RbAu2PTe4 (space group I222) by DFT (PBEsol) (remark: without LO-TO splitting) → highest Γ-point phonon frequency 344 cm^-1
I6 K2 La1 Tl1 (space group R3), with the lattice vectors of K2YTlI6 by DFT (PBEsol) (remark: without LO-TO splitting) → highest Γ-point phonon frequency 134 cm^-1
Cu2 Ge1 Te4 Zn1 (space group I-42m), uniaxial strain ∥ [110]: -3% by DFT (PBEsol) (remark: without LO-TO splitting) → highest Γ-point phonon frequency 225 cm^-1
orthorhombic SiS2 (space group Ibam), uniaxial strain ∥ [100]: -3% by PET-MAD-S 1.6+D3(BJ) (machine-learned potential) (remark: without LO-TO splitting) → highest Γ-point phonon frequency 627 cm^-1 [lab value: unstrained SiS2 (bulk chain structure of edge-sharing tetrahedra, Ibam): highest zone-centre phonon 630 cm⁻¹ (Raman)]